Calculated properties

DFT-PBE gives CrVO4 (I41md) (+0.75% shear strain between [100] and [001]) a maximum atom-resolved spin moment of 2.484 Bohr magnetons, an E(ε) − E(0) of -1.559 meV per atom and a shear stress of -0.157 GPa. Experimentally, unstrained CrVO4 (Cmcm) has an ordered moment of 2.1 μB (powder, for Cr, 4.2 K, low-resolution neutron diffraction).
DFT-PBEsol predicts that CuAu-ordered Ga2AsSb (P-4m2) has a lattice constant a of 4.167 Å, a lattice parameter c of 5.889 Å, a calculated density of 5.458 g/cm^3 and a mean nearest-neighbour distance of 2.523 Å.
PET-MAD-S 1.6 (machine-learned potential) gives Pb₂GeSe₃ (P3m1) (P3m1 order with 17% unlike pairs) (remark: doubtful: the cells may differ in a second way, such as a distortion that only some of them made, so their differences needn't come from the stated change) an energy per atom referenced to the P3̄m1-ordered phase with 33% unlike pairs of 1.051 meV per atom.
DFT-PBE gives TiSi₄C₅ (I4̄m2) a lowest q = 0 optical phonon frequency ν_opt (minus sign if imaginary) of 153.4 1/cm.
WC predicts that a two-dimensional crystal of Bi₂S₃ has an electron affinity χ of 5.39 eV.
DFT-r2SCAN gives CsLi2Sb (Fm-3m) (remark: doubtful) a lowest q = 0 optical phonon frequency ν_opt (minus sign if imaginary) of 63.70 1/cm.
PBE+D3(BJ) predicts that β-InSe (P6₃/mmc) (started as P63/mmc) has an elastic stiffness coefficient c33 of 36.93 GPa and an elastic stiffness coefficient c44 of 8.53 GPa.
PW91 predicts that PdPtGe (Amm2) (+5.4% shear strain between [010] and [001]) has a theoretical band-gap energy of 0.00 eV.
PET-OMat-S (machine-learned potential) predicts that B3BiAsSb (P3m1) has a ΔEf of 0.49 eV/atom.
DFT-r2SCAN predicts that InAlO3 (I4/mcm) has an electron effective mass m* of 0.25 m_0.
PET-OMat-S (machine-learned potential) predicts that Sc₂AlN₃ (I4/mmm) has a GH of 153.2 GPa, a VRH-averaged elastic modulus E of 365.3 GPa, an elastic stiffness coefficient c11 of 410.4 GPa, an elastic stiffness coefficient c12 of 52.24 GPa, an elastic stiffness coefficient c13 of 123.0 GPa and an elastic stiffness coefficient c33 of 365.1 GPa.
DFT-r2SCAN predicts that CrFeP₂O₈ (P2₁/m) has a magnetization M of 0.17 μB/atom.
HSE06@PBE predicts that MgZn₅O₆ (P3m1) (+2% biaxial strain in the (0001) plane) has a theoretical Eg^dir of 2.797 eV.
PBE+U predicts that CsCdMnF₆ (Imma) has a lattice constant a of 7.729 Å, a cell parameter along the b axis of 8.104 Å and a lattice parameter c of 10.53 Å.
PBE0@PBE predicts that MgCdZrGeO₆ (R3) has a theoretical band-gap energy of 5.51 eV.
DFT-PBEsol gives ZnAuGaO₄ (R3m) a N(E) within ~0.2 eV of EF of 0.263 states/eV per atom.